Simulation summary

compound; space group; system; measured; functional; remark; result
NbWMoSi6; Fmm2; -; -; PBE; -; average DOS within approximately ±0.4 eV of the Fermi level 0.255 states/eV per atom
α-RbC2N3; -; neutral Rb vacancy defect, 24-atom cell, from the pure elements; -; PET-OMat-S (machine-learned potential); -; E_f 3.62 eV
HfSnSiGeO8; Cmm2; -; -; r2SCAN; -; conduction-band effective mass 0.36 mₑ
Al5GaP3As3; Cm; -; -; PBEsol; -; "empirical-model Hv 6.538 GPa; longitudinal wave speed cL in a polycrystal 6.380 km s⁻¹; shear sound speed (polycrystalline) 3.595 km s⁻¹; elastic Debye temperature θD 427.7 K"
CaCl2-type CaBr2; -; -; -; PBEsol; -; εs 7.6
Sn2Ge5Si; P3m1; Sb substituting for Sn (next to 3 Ge and 1 Si), 1 in 8; -; PET-OMat-S (machine-learned potential); -; substitutional energy 0.25 eV
LiAgTa2O6; R3; W substituting for Ta (site 1 of 2), 1 in 8; -; PBEsol; doubtful; "total spin moment per cell 0.333 Bohr magnetons; highest spin magnetic moment among all atomic sites 0.158 Bohr magnetons"
Sr2HfSnO6; I4/m; -; -; SevenNet-0+D3(BJ) (machine-learned potential); -; ΔEf -2.97 eV per atom
WMo3S8; P-6m2; Br substituting for S (site 1 of 4), 4.17% Br; -; PBE+D3(BJ); -; "unit-cell edge length a 3.151 Å; c-axis lattice parameter 24.31 Å; doped-site bond distance d_avg, averaged over the 3 nearest neighbours 2.632 Å; lattice volume change on a per-atom basis 0.733 %"
lithium gallium telluride (LiGaTe2); R3m; (11-20) face, 11.0 Å film; -; PBE; -; electron affinity χ 4.53 eV
intermetallic NiCu2Au; P2/m; Li substituting for Au, 12.5% Li; -; LDA; -; "unit-cell edge length a 4.400 Å; b-axis lattice constant 2.621 Å; c-axis lattice parameter 8.507 Å; doped-site bond distance d_avg, averaged over the 12 nearest neighbours 2.528 Å; lattice volume change on a per-atom basis -1.621 %"
Rh(111); Fm-3m; 4.4 Å film; -; rev-vdW-DF2; -; surface energy γ 2.42 J m-2
titanium aluminum silicide (Ti2AlSi3); Amm2; (010) face, 5.4 Å film; -; PBEsol; -; "avg. NN distance rNN 2.560 Å; film thickness measured between the outermost atomic centers 3.934 Å; minimum distance between any two atoms 2.469 Å"
barium tin sulfide (BaSnS2); -; (010)-oriented film, about 12 Å thick, with Pb for the outermost Ba; -; PW91; -; theoretical energy gap 1.79 eV
vanadium cobalt nickel silicide (V3Co2NiSi3); P3m1; Mn substituting for Ni, 1 in 4; -; r2SCAN; doubtful: it includes the strain energy of another functional's geometry; substitutional energy 0.33 eV
Si4Ge3C; P-43m; -; -; GFN1-xTB (tight binding); -; V/N 19.5 Å3/atom
Nb4C4N; Cm; -; -; LDA; -; theoretical energy gap 0.00 eV
tantalum niobium tungsten sulfide (TaNbW2S8); -; two-dimensional structure; -; rev-vdW-DF2; -; work function φ 5.97 eV
AuAg; P-6m2; -; -; PBEsol; -; "average DOS within approximately ±0.2 eV of the Fermi level 0.288 states/eV per atom; mean carrier speed at the Fermi energy 12.91 10⁵ m/s"
bcc Cr(110); -; 10.0 Å film; Cr (Im-3m): work function = 4.5 eV (in vacuum); PBE; doubtful; work function φ 3.85 eV
hafnium aluminum carbide (Hf3AlC); Cmcm; -; -; PET-MAD-S 1.6 (machine-learned potential); -; ΔEf -0.67 eV per atom
CsSrBrCl2; P4mm; -; -; PET-MAD-S 1.6 (machine-learned potential); -; V/N 38.9 Å3/atom
niobium nickel silicide (NbNiSi); F-43m; neutral Ni-on-Nb antisite defect, 24-atom cell, from the pure elements; -; r2SCAN+rVV10; doubtful: it includes the strain energy of another functional's geometry; E_f 0.07 eV
tin oxide (SnO2); P3_221; (0001) face, 8.3 Å film; SnO2 (P42/mnm): electron affinity = 4.5 eV; PBEsol; -; electron affinity χ 5.61 eV
In6Se5S; P1; neutral Li interstitial, 36-atom cell, from the pure elements; -; r2SCAN+D3(BJ); doubtful; E_f -0.58 eV
half-Heusler NiMnSb; F-43m; -; a = 5.93 Å (single crystal); PBE; -; unit-cell edge length a 5.910 Å
indium gallium aluminum arsenide (InGa2AlAs4); P3m1; neutral As vacancy defect (next to 3 Ga and 1 In), 32-atom cell; -; PBE0; doubtful; "total spin moment per cell 0.500 Bohr magnetons; highest spin magnetic moment among all atomic sites 0.065 Bohr magnetons"
Ni3In2S2; R-3m; neutral In vacancy (6-fold site), 28-atom cell, from the pure elements; -; PBE; doubtful; E_f 1.32 eV
Sn2Si3C4Ge; Cm; B substituting for C (site 4 of 4), 1 in 12; -; AM05; doubtful: it includes the strain energy of another functional's geometry; substitutional energy -0.40 eV
Hf3SnSe2S6; -; two-dimensional structure; -; r2SCAN; -; ionization potential 6.60 eV
titanium nickel germanide (TiNiGe2); Pmn2_1; -; -; PBEsol; -; average DOS within approximately ±0.2 eV of the Fermi level 0.422 states/eV per atom
LiH2OBr; Cmcm; -; -; r2SCAN; -; "theoretical largest Eg near the Fermi energy 5.324 eV; theoretical energy gap between occupied and unoccupied states 5.324 eV"